Crystal, Symmetry, experiment, Functional, Compression modulus [GPa]
CaHgIn2, I4/mmm, -, r2SCAN meta-GGA, 44
NiPbF₆, #148, -, r²SCAN+U, 32
La₇GeP₅, #12, -, r²SCAN+rVV10, 59
ScLaS₃, #62, -, r2SCAN meta-GGA, 79
CoFeTiSi, #216, -, r2SCAN meta-GGA, 210
La2Fe2S5, Cmc21, -, r2SCAN meta-GGA, 78
CdCa₂As₂, #36, -, r2SCAN meta-GGA, 47
CoPO4, Cc, -, r²SCAN+U, 20
Al4SiC4, P63mc, "bulk modulus = 182 GPa (powder, 295 K, energy-dispersive synchrotron X-ray diffraction to 6 GPa)", r2SCAN meta-GGA, 180
ZnFeC₂O₆, #148, -, r²SCAN+U, 130
InCa₃Li, #63, -, r2SCAN meta-GGA, 25
Ti₃Se, #63, -, r2SCAN meta-GGA, 136
TaSc₃N₄, #194, -, r2SCAN meta-GGA, 252
Sr2Cu(OH)6, P21/c, -, r²SCAN+U, 64
double perovskite bismuth nickel manganese oxide, #14, -, r2SCAN meta-GGA, 157
La2CrO6, C2/c, -, r2SCAN meta-GGA, 109